ordered HgS0.75Te0.25 in No. 156 / PBEsol / crystal density 7.701 g/cc / ⟨d_NN⟩ 2.581 Å / lattice parameter a 4.266 Å / c-axis lattice parameter 14.04 Å / average Hg-site bond length (4 nearest neighbors) 2.624 Å
HfNbSi4 in No. 38 / PBEsol / crystal density 6.955 g/cc / ⟨d_NN⟩ 2.534 Å / lattice parameter a 3.615 Å / lattice parameter b 3.595 Å / c-axis lattice parameter 14.10 Å / average Hf-site bond length (10 nearest neighbors) 2.748 Å
LaAlH6 in No. 166, +1% (0001) biaxial strain, out-of-plane dimension fixed / PBEsol / ⟨d_NN⟩ 1.825 Å / d_min(La–first shell) 2.413 Å / maximum first-shell bond length around lanthanum 2.417 Å
WMoP2I2 in Pmc21, +1% uniaxial strain along [001] / r2SCAN+D3(BJ) / maximum first-shell bond length around tungsten 3.033 Å / average transverse strain -0.315 %
In6TeSe2S3 in No. 8, uniaxially strained by -2.4% along [100] / PBE+D3(BJ) / maximum first-shell bond length around sulfur 2.571 Å / average transverse strain 0.705 %
Fe4Ni in No. 69 / WC / mean density of states in a window of roughly ±0.2 eV centred on E_F 1.035 states/eV per atom / near-E_F spin polarization 2.36 % / maximum spin magnetic moment on a single atom 2.431 Bohr magnetons
SnGeSe2, sheet, +2% biaxial strain in its plane / PBE / direction-averaged hole mass m_h (harmonic mean) 0.195 m_e
Mg2PI in No. 160 / vdW-DF-cx (remark: doubtful) / direction-averaged hole mass m_h (harmonic mean) 0.445 m_e
cristobalite-type germanium(IV) oxide in No. 92, (001) plane strained biaxially by +2.4% / PBEsol / lattice parameter a 5.100 Å / c-axis lattice parameter 7.118 Å / crystal density 3.754 g/cc / ⟨d_NN⟩ 1.752 Å / d_min(O–first shell) 1.752 Å / maximum first-shell bond length around oxygen 1.756 Å; vs observed: unstrained GeO2 (amorphous): density = 3.667 g/cm³; unstrained GeO2 (α-cristobalite type, P41212): a = 4.99, c = 7.06 Å
Bi2Te3 (dibismuth tritelluride), 2D slab / HSE06 / EA 4.26 eV
Ni3TeO6 (trinickel tellurate) in No. 146 / LAK / magnetic moment per atom 0.20 μ_B/atom
fluorite iridium(IV) oxide / PBEsol (remark: doubtful: the cell is unstable against strain in DFT) / second-order elastic constant C11 520.3 GPa / second-order elastic constant C12 211.9 GPa / second-order elastic constant C44 -27.40 GPa
Co2Pd in P-3m1, +1.5% biaxial strain in the (0001) plane, other dimensions held / LDA / ⟨d_NN⟩ 2.452 Å / d_min(Pd–first shell) 2.602 Å / maximum first-shell bond length around palladium 2.623 Å
zinc-blende ZnS in F-43m, +0.5% uniaxial strain along [110] / Stillinger-Weber (force field) / cell volume per atom 19.8 Å3/atom; vs observed: unstrained ZnS (F-43m): volume = 20.51 Å³/atom (diffraction)
MoFe2Al in No. 225, lattice fixed to that of CrFe2Al / revPBE / magnetic moment per atom 0.19 μ_B/atom
PdNi in R-3m, -1.5% uniaxial strain along [11-20] / WC / mean density of states in a window of roughly ±0.2 eV centred on E_F 1.673 states/eV per atom / mean Fermi velocity ⟨v_F⟩ 2.764 10⁵ m/s / near-E_F spin polarization -79.05 % / maximum spin magnetic moment on a single atom 0.809 Bohr magnetons
TlAuO in No. 67 / PBE (remark: doubtful: it includes the strain energy of another functional's geometry) / ΔH_f -0.25 eV atom⁻¹
alpha-SnS in Pnma / rev-vdW-DF2 / G_Hill 20.74 GPa / Young's modulus (Voigt–Reuss–Hill average) 51.27 GPa / Poisson's ratio ν_H in the Hill approximation 0.236 / longitudinal wave speed c_L in a polycrystal 3.437 km s⁻¹ / polycrystalline transverse sound velocity 2.021 km s⁻¹; vs observed: shear modulus = 14.5 GPa (ultrasonic pulse echo), Young's modulus = 39.6 GPa (ultrasonic pulse echo), Poisson's ratio = 0.251 (polycrystal, 97% dense, ultrasonic longitudinal and transverse speeds), longitudinal speed of sound = 3715 m/s (ultrasonic pulse echo), transverse speed of sound = 1701 m/s, or 1.701 km/s (ultrasonic pulse echo)
ZnHg5S6 in No. 6, lattice fixed to that of CdHg5S6 / PBE / ⟨d_NN⟩ 2.546 Å / average Zn-site bond length (4 nearest neighbors) 2.449 Å
t-hafnium(IV) oxide, (110) plane strained biaxially by +2% / PBEsol (remark: without LO-TO splitting) / highest phonon wavenumber at q = 0 (without LO–TO splitting) 662 cm⁻¹; vs observed: unstrained HfO2 (P21/c): highest zone-centre phonon = 773 cm⁻¹ (Raman scattering)
YAlO3 (yttrium monoaluminate) in No. 74 / PBEsol / effective mass of electrons 0.78 m_e
ordered Mg0.25Hg0.25Zn0.5Te in No. 115, uniaxially strained by -1.5% along [100] / HSE06 / calculated bandgap energy 1.41 eV
NiCu in No. 65 / vdW-DF-C09 / mean Fermi velocity ⟨v_F⟩ 3.251 10⁵ m/s
Fe2O3 in R-3c, -1% biaxial strain in the (0001) plane / PBEsol / cell volume per atom 8.5 Å3/atom; vs observed: unstrained Fe2O3 (R-3c): volume = 10.04 Å³/atom (diffraction)